Simulation summary

## Y₃Zn₉Ga₂ [#71]
DFT-r2SCAN results
mean atomic volume: 18 Å^3/atom

## Ba₄AgInI₂ [#10]
r2SCAN+rVV10 results
local magnetic moment on Ag: 0.05 Bohr magnetons

## Sr₃In₂F₁₂ [#127]
DFT-r2SCAN results
In 5s PDOS per atom integrated over occupied states: 0.4
normalized first moment of the occupied In 5s projected density of states about the VBM: -4.31 eV
In 5p PDOS per atom integrated over occupied states: 0.5
normalized first moment of the occupied In 5p projected density of states about the VBM: -2.73 eV
F 2p PDOS per atom integrated over occupied states: 5.7
normalized first moment of the occupied F 2p projected density of states about the VBM: -1.47 eV

## Rb₂Au₂Pb [#15]
DFT-r2SCAN results
average interband ε₂ between 800 and 2500 nm: 22

## Eu₂ScSbO₆ [#225]
DFT-r2SCAN results
Eu 5d PDOS per atom integrated over occupied states: 0.7
normalized first moment of the occupied Eu 5d projected density of states about the VBM: -5.98 eV
Eu 4f PDOS per atom integrated over occupied states: 7.0
normalized first moment of the occupied Eu 4f projected density of states about the VBM: -0.12 eV
Sc 3d PDOS per atom integrated over occupied states: 1.2
normalized first moment of the occupied Sc 3d projected density of states about the VBM: -6.59 eV

## ZrRh₆Ge₃P [#187]
DFT-r2SCAN results
bare Drude plasma energy: 3.05 eV
lowest plasmon frequency: 21.05 eV
solar absorptivity of the opaque material: 47 %
VLT (10 nm film): 18 %
width of the hyperbolic region: 0.00 eV
average interband ε₂ between 800 and 2500 nm: 24

## KAu(SO₄)₂ [#15]
DFT-r2SCAN results
K 3p PDOS per atom integrated over occupied states: 6.0
normalized first moment of the occupied K 3p projected density of states about the VBM: -10.74 eV
Au 5d PDOS per atom integrated over occupied states: 8.9
normalized first moment of the occupied Au 5d projected density of states about the VBM: -3.54 eV
S 3p PDOS per atom integrated over occupied states: 1.3
normalized first moment of the occupied S 3p projected density of states about the VBM: -6.24 eV

## K4Sn3Se8 [Ccce]
r2SCAN+rVV10 results
me*: 0.53 m0

## Y₄AlSe₃ [#65]
r2SCAN+rVV10 results
plasma energy: 3.57 eV
square root of the mean-square Fermi velocity: 5.80 ×10⁵ m/s
ρλ: 24.0 ×10⁻¹⁶ Ω m²
ħω_p,min: 3.28 eV
ħω_p (max): 4.05 eV
resistivity–mean free path product along the best axis: 20.7 ×10⁻¹⁶ Ω m²

## Bi₂In₃S₇ [#36]
r2SCAN+rVV10 results
calculated energy gap including spin-orbit interaction: 0.00 eV

## Ti₂Co₂Ir₂ZnIn [#115]
DFT-r2SCAN results
Ti 3d projected DOS at the Fermi level (states/eV per Ti atom): 0.41
Co 3d projected DOS at the Fermi level (states/eV per Co atom): 0.25
Ir 5d projected DOS at the Fermi level (states/eV per Ir atom): 0.23
Zn 3d projected DOS at the Fermi level (states/eV per Zn atom): 0.011
In 5s projected DOS at the Fermi level (states/eV per In atom): 0.020
In 5p projected DOS at the Fermi level (states/eV per In atom): 0.16

## Pb₄GaSb₃O₁₃ [#160]
DFT-r2SCAN results
formation enthalpy: -1.6 eV atom⁻¹

## Cs₄Ca₃H₁₀ [#139]
r2SCAN with spin–orbit coupling results
valence-band spin-splitting energy: 0.00 meV
spin-splitting coefficient αVB: 0.00 eV Å
conduction-band spin splitting: 0.00 meV
conduction-band spin-splitting constant α: 0.00 eV Å

## K₃Bi₃TiS₈ [#166]
r2SCAN+rVV10 results
mean Bader charge on potassium atoms: 0.81 e
mean Bader charge on bismuth atoms: 1.39 e
mean Bader charge on titanium atoms: 1.90 e
mean Bader charge on sulfur atoms: -1.06 e

## Mg₂ZnIn [#123]
DFT-r2SCAN results
plasma energy: 9.37 eV
square root of the mean-square Fermi velocity: 13.8 ×10⁵ m/s
ρλ: 8.13 ×10⁻¹⁶ Ω m²
ħω_p,min: 9.08 eV
ħω_p (max): 9.93 eV
resistivity–mean free path product along the best axis: 7.09 ×10⁻¹⁶ Ω m²

## Rb₆SbO₅Cl [#216]
r2SCAN+rVV10 results
convex hull distance ΔE_hull: 84 meV per atom
cohesive energy Ec: 3.43 eV atom⁻¹
ρ: 3.44 g/cm3
formation energy with SOC: -1.633 eV atom⁻¹

## CoW3(PO4)6 [R3]
r2SCAN+U results
P–O nearest-neighbor distance: 1.47 Å
W–O nearest-neighbor distance: 1.89 Å
Co–O nearest-neighbor distance: 2.05 Å

## Ra3Si6O12N2 [P-3]
DFT-HSE06 results
calculated E_gap: 6.0 eV

## Ti₅NbCo₆ [#71]
DFT-r2SCAN results
plasma energy: 3.45 eV
square root of the mean-square Fermi velocity: 3.00 ×10⁵ m/s
ρλ: 14.3 ×10⁻¹⁶ Ω m²
ħω_p,min: 3.32 eV
ħω_p (max): 3.64 eV
resistivity–mean free path product along the best axis: 13.0 ×10⁻¹⁶ Ω m²

## La₂MgCu₃Ge₄ [#115]
DFT-r2SCAN results
mean atomic volume: 19 Å^3/atom

## LuNiSn4 [Cmmm]
DFT-r2SCAN results
width of the hyperbolic region: 0.00 eV
average interband ε₂ between 800 and 2500 nm: 48

## AgNbSe₂ [#194]
DFT-HSE06 results
calculated E_gap: 0.0 eV

## Cs2VBr2Cl4 [I4/mmm]
r2SCAN+U+rVV10 results
magnetization: 0.043 T

## Nb₂VS₆ [#12]
r2SCAN+rVV10 results
mean Bader charge on niobium atoms: 1.95 e
mean Bader charge on vanadium atoms: 1.45 e
mean Bader charge on sulfur atoms: -0.89 e

## Sr₃MnFeO₇ [#107]
r2SCAN+U results
magnetization: 0.32 T

## Ca2Pt3AlGe4 [P-4m2]
DFT-r2SCAN results
Pt 5d PDOS per atom integrated over occupied states: 9.1
platinum 5d band centre (filled states only, Fermi level at zero): -3.90 eV
Al 3p PDOS per atom integrated over occupied states: 2.2
aluminum 3p band centre (filled states only, Fermi level at zero): -4.52 eV
Ge 4s PDOS per atom integrated over occupied states: 1.5
germanium 4s band centre (filled states only, Fermi level at zero): -9.11 eV

## SrB₂O₄ [#66]
r2SCAN shifted to the HSE06 gap results
index of refraction along a at a wavelength of 589 nm: 1.66
refractive index for 589 nm light polarised parallel to the b-axis: 1.65
n (E ∥ c, λ = 589 nm): 1.65
measured: SrB2O4 (Pbcn): refractive index 1.66 (powder, at 589 nm, greatest principal value, grain immersion), refractive index 1.65 (powder, at 589 nm, middle principal value, grain immersion)

## Y₄MgZn₂Al [#166]
DFT-r2SCAN results
ρλ figure of merit along the worst transport axis: 17.3 ×10⁻¹⁶ Ω m²

## Ba₂Ag₂CuMgF₁₄ [#15]
DFT-r2SCAN results
magnetic moment per atom: 0.0 μ_B/atom

## Y₁₀Si₃Sb₃ [#189]
DFT-r2SCAN results
interband ε2 at 3 eV: 12
interband ε2 at 5 eV: 9.8

## Zn₂Sb [#12]
DFT-r2SCAN results
abs. cross section per particle volume (small sphere in water, 400–700 nm): 7.9 μm²/μm³
abs. cross section per particle volume (small sphere in water, 700–1350 nm): 3.0 μm²/μm³

## NdGaGe2O7 [P21/c]
DFT-r2SCAN results
remark: 4f levels left out
convex hull distance ΔE_hull: 0.0 meV per atom
ρ: 5.71 g/cm3